DFT results

[r²SCANh] CdSb (cadmium antimonide) (Pbca, No. 61): volume per atom = 29.2 A^3/atom [measured: volume = 28.46 Å³/atom (diffraction)]
[BEEF-vdW, with its ensemble's spread] alpha-antimony tetroxide: E_form = -1.32 eV per atom [measured: formation enthalpy = -907.5 kJ/mol for Sb2O4 (cervantite, 298.15 K)]
[r²SCAN+rVV10] CuSr2O2Br2 (I4/mmm, No. 139): E_form = -2.23 eV per atom
[HSEsol] MnP-type nickel monosilicide: volume per atom = 11.5 A^3/atom [measured: volume = 12.15 Å³/atom (diffraction)]
[MACE-MPA-0 (a learned potential that was trained on PBE), at its own relaxed structure and not DFT's] full-Heusler GaTiCo2: volume per atom = 12.3 A^3/atom [measured: volume = 12.50 Å³/atom (diffraction)]
[B3LYP] tetragonal TlInTe2 (I4/mcm): unit-cell edge length a = 9.016 angstrom, lattice parameter c = 7.476 angstrom [measured: a = 8.48, c = 7.189 Å (tetragonal TlSe-type (B37), powder, X-ray diffraction)]
[B3LYP] In2Te3 (Imm2): E_form = -0.48 eV per atom [measured: In2Te3 (F-43m): formation enthalpy = -45.8 kcal/mol (298 K)]
[optB88-vdW] In2Li2GeS6 (Cc, No. 9): unit-cell edge length a = 12.296 angstrom, b-axis length = 7.110 angstrom, lattice parameter c = 12.272 angstrom, interaxial angle β = 110.40 degrees [measured: a = 12.165, b = 7.084, c = 12.131 Å (single crystal, 296 K, single-crystal diffraction, on the paper's own axes)]
[optB88-vdW] Heusler SnTiCo2: volume per atom = 14.0 A^3/atom [measured: volume = 13.91 Å³/atom (diffraction)]
[HSE06+D3] 2H-tungsten diselenide: unit-cell edge length a = 3.236 angstrom, lattice parameter c = 12.522 angstrom [measured: a = 3.286 Å (2H)]
[PBE0] chalcopyrite manganese germanium diarsenide: calculated direct band gap = 2.45 eV
[vdW-DF-cx] α′-gallium(III) sulfide (Cc, No. 9): E_form = -0.70 eV per atom [measured: formation enthalpy = -516.3 kJ/mol, or -1.07 eV/atom (298 K)]
[vdW-DF-cx] CsCl-type CsI (Pm-3m): volume per atom = 46.0 A^3/atom [measured: volume = 47.62 Å³/atom (diffraction)]
[PBE+U] KV4O10 (Cmcm): unit-cell edge length a = 3.662 angstrom, b-axis length = 11.560 angstrom, lattice parameter c = 19.906 angstrom [measured: a = 3.678, b = 11.612, c = 18.633 Å (diffraction, on the paper's own axes)]
[B3LYP] MoBr3 (Pmmn) (remark: it relaxed far from the starting structure): calculated band gap = 3.25 eV
[r²SCAN0] skutterudite Ru4CeSb12: unit-cell edge length a = 9.243 angstrom [measured: a = 9.266 Å (filled skutterudite)]